First-principles data

- cesium silver indium chloride double perovskite (space group Fm-3m, #225): HSEsol magnetic moment per atom 0.0 μ_B/atom
- corundum-type chromia: DFT (r2SCAN) average volume per atom 10 Å3/atom; vs measured: volume = 9.65 Å³/atom (diffraction)
- CaHg10S8TcTe4 (space group P1, #1): r²SCAN+rVV10 average volume per atom 28 Å3/atom
- CaIrSc (space group P4/nmm, #129), (001) surface: DFT (r2SCAN) work function 2.9 eV
- RhSbTe (space group Pnma): DFT (r2SCAN) ρ 8.10 g/cc, formation energy ΔEcp relative to the most competing phases 106 meV/atom, cohesive energy per atom 3.87 eV per atom, DOS at the Fermi level 0.28 per eV per atom; vs measured: RhSbTe (pyrite type): density = 8.96 g/cm³ (298 K, X-ray density)
- half-Heusler NiSnTh: HSE06 with spin-orbit coupling energy gap Eg from the HSE06 hybrid functional with spin–orbit interaction 0.19 eV, VBM spin splitting (HSE06) 0.000 meV, coefficient of the k-linear term in the valence-band-edge spin splitting calculated with HSE06 0.04 eV Å, proportion of Rashba-type spin texture at the VB edge calculated with HSE06 0.00 %, spin splitting at the bottom of the conduction band with the HSE06 hybrid functional 0.000 meV, HSE06 VBM valley splitting 0.000 meV
- GeSiZr (space group Cmcm, #63): DFT (PBEsol) average volume per atom 17 Å3/atom
- AgNi2O4 (space group P2/m, #10): DFT (r2SCAN) enthalpy of formation -0.8 eV per atom
- ordered MgSn0.5Si0.5P2 (space group Pc, #7), (110) surface: r²SCAN+rVV10 surface energy per unit area 1.0 J/m2
- ordered Mg0.625Hg0.375 (space group P63/mcm, #193): DFT (r2SCAN) average volume per atom 22 Å3/atom; vs measured: volume = 21.90 Å³/atom (diffraction)
- niobium pentoxide (space group C2/c, #15): hybrid DFT (HSE06) enthalpy of formation -2.8 eV per atom; vs measured: Nb2O5 (high-temperature form, P2/m): formation enthalpy = -454 kcal/mol (298 K)
- I7Rb3Zr2 (space group C2/c, #15): r²SCAN+rVV10 K0 16 GPa
- La2O2S3Sn (space group Pnma, #62): r²SCAN+rVV10 K0 72 GPa
- Cr2Ge3O12 (space group C2/c), (100) surface: HSE06, as a correction to r²SCAN+rVV10 HSE06 depth of the valence band maximum below the vacuum level 8.90 eV, electron affinity (EA) from the HSE06 hybrid functional 6.48 eV
- Al16HOs2Re14Si16 (space group P1, #1), ISPIN = 1: DFT (r2SCAN) ρ 9.91 g/cc, cohesive energy per atom 5.67 eV per atom, DOS at the Fermi level 0.149 per eV per atom
- Cu2Cd2O5 (space group P42/m): DFT (r2SCAN) enthalpy of formation -0.8 eV per atom
- MgSiP2 (space group Pmc21): DFT (r2SCAN) average volume per atom 21 Å3/atom; vs measured: MgSiP2 (I-42d): volume = 20.65 Å³/atom (diffraction)
- Gd3IrTe2 (space group P21/m): r²SCAN+rVV10 ρ 9.20 g/cc, cohesive energy per atom 5.57 eV per atom, DOS at the Fermi level 0.382 per eV per atom
- Sr3Hf2O7 (space group Ccce): DFT (r2SCAN) average volume per atom 15 Å3/atom
- BeKP (space group P63/mmc, #194): DFT (r2SCAN) enthalpy of formation -0.6 eV per atom
- Bi2Mg5Te2 (space group P42/nmc, #137): r²SCAN+rVV10 ρ 4.58 g/cc, formation energy ΔEcp relative to the most competing phases 24 meV/atom, cohesive energy per atom 2.74 eV per atom
- Lu5Pd4Zr10N20 (space group C2/m), (001) surface: DFT (r2SCAN) surface energy per unit area 1.3 J/m2
- hafnium triselenide (space group P21/m, #11): the study of doping limits (r²SCAN+rVV10, against HSE06's band edges) n-type doping limit below the conduction band minimum -0.34 eV, p-type pinning energy relative to the VBM -0.83 eV
- N10Sc2Zr7 (space group P63/mmc, #194): DFT (r2SCAN) ρ 6.25 g/cc, formation energy ΔEcp relative to the most competing phases 105 meV/atom, cohesive energy per atom 6.90 eV per atom, DOS at the Fermi level 0.35 per eV per atom
- KBiO3 (space group Pn-3): hybrid DFT (HSE06) calculated VBM–CBM gap 2.1 eV; vs measured: KBiO3 (phase not stated): band gap = 2.04 eV
- O16Po4SeTe3 (space group P1, #1): r²SCAN+rVV10 K0 61 GPa
- Ga4O9Sb2 (space group Pbam, #55): DFT (r2SCAN) enthalpy of formation -1.9 eV per atom
- Bi2KNb13 (space group P4/nmm, #129): r²SCAN+rVV10 ρ 7.64 g/cc, formation energy ΔEcp relative to the most competing phases 43 meV/atom, cohesive energy per atom 5.91 eV per atom, DOS at the Fermi level 1.03 per eV per atom
- As13Ga11HfZn (space group P1, #1): r²SCAN+rVV10 enthalpy of formation -0.4 eV per atom
- Pt3Ta (space group P21/m, #11), (001) surface, slab: large: the study of adsorption in BEEF-vdW (on RPBE's structures) BEEF-vdW ensemble uncertainty in the C adsorption energy 0.28 eV, BEEF-vdW ensemble uncertainty in the O adsorption energy 0.16 eV, BEEF-vdW error estimate for the adsorption energy of carbon relative to that of oxygen 0.39 eV
- I2TeW2 (space group Cmcm, #63): G0W0 with the Wannier-Mott model (from r²SCAN) (remark: with the binding by the Wannier-Mott model) calculated optical band gap (G0W0-BSE) 1.07 eV, lowest direct excitonic transition energy from G₀W₀ and the Bethe–Salpeter equation 1.07 eV
- NiTh (space group Cmcm, #63): DFT (r2SCAN) mean formation energy of a set of vacancies 1.60 eV